- La₃Tl₂Ga in P-3m1, No. 164: LDA average volume per atom 28.3 Å^3/atom
- NaCd₂AlSe₄ in I-4, No. 82, external pressure of 2 GPa: PET-OMat-S+D3(BJ) (machine-learned potential) average volume per atom 26.3 Å^3/atom
- Ba₂RuInO₆ in Fm-3m, No. 225, +1.5% (111) biaxial strain: r2SCAN+D3(BJ)-ATM (remark: not the ground state) average volume per atom 14.0 Å^3/atom [lab value: unstrained Ba2RuInO6 (P-3m1): volume 14.34 Å³/atom (diffraction)]
- BeZnTeSe in Cc, No. 9: HSE06 average volume per atom 22.5 Å^3/atom
- VP in Cmcm, No. 63: SevenNet-l3i5 (machine-learned potential) (remark: doubtful: it relaxed to a cell whose proportions differ from the given one's by over 8%) average volume per atom 13.3 Å^3/atom [lab value: VP (P63/mmc): volume 13.62 Å³/atom (diffraction)]
- MgCaS₂ in R-3m, No. 166: PBEsol average volume per atom 19.8 Å^3/atom
- MoIrAl in Imma, No. 74: HISS average volume per atom 14.3 Å^3/atom
- rhombohedral graphite (C) in R-3m, No. 166, external pressure of 4 GPa: vdW-DF3-opt1 average volume per atom 8.0 Å^3/atom [lab value: C (R-3m) at ambient pressure: volume 8.74 Å³/atom (diffraction)]
- Cs₂PbSb₂ in Ibam, No. 72: HSE06 average volume per atom 49.7 Å^3/atom
- InBiTe₂ in R-3m, No. 166: GAM average volume per atom 39.0 Å^3/atom
- Nb₃V₂Zn in Cmmm, No. 65: PET-OMAD-S (machine-learned potential) average volume per atom 15.4 Å^3/atom
- LiIn₂SbTe₂ in I-4m2, No. 119: LAK average volume per atom 35.8 Å^3/atom
- VRu₂Zn in P4/mmm, No. 123, external pressure of 16 GPa: vdW-DF3-opt2 average volume per atom 12.5 Å^3/atom
- SrScZn₂Ga₂ in P-3m1, No. 164: PET-OMat-S (machine-learned potential) average volume per atom 21.4 Å^3/atom
- SrCaW₂O₈ in I-4, No. 82: PBEsol average volume per atom 13.6 Å^3/atom
- hexagonal MoP: PBEsol average volume per atom 14.1 Å^3/atom [lab value: volume 14.35 Å³/atom (diffraction)]
- Zr4TiNb3Ge4 in I-42m: r2SCAN average volume per atom 18.5 Å^3/atom
- AuPS₂ in Pm, No. 6, +2% (100) biaxial strain: HSE06+D3 average volume per atom 23.5 Å^3/atom
- Cu₃AlGa₂S₆ in C2/m, No. 12: HSE06 average volume per atom 19.2 Å^3/atom
- BFCl₂ in Cmcm, No. 63, external pressure of 6 GPa: HSE06+D3 average volume per atom 16.7 Å^3/atom
- PtRh₃ in Pmm2, No. 25: PET-OMAD-S (machine-learned potential) average volume per atom 13.9 Å^3/atom
- K₂H₆GeO₆ in R-3, No. 148: SevenNet-l3i5 (machine-learned potential) average volume per atom 10.2 Å^3/atom
- LaInTe₂ in Amm2, No. 38: PBEsol average volume per atom 30.0 Å^3/atom
- ordered Cd₀.₅Mg₀.₅Se in Pmc2₁, No. 26: SG4 average volume per atom 27.1 Å^3/atom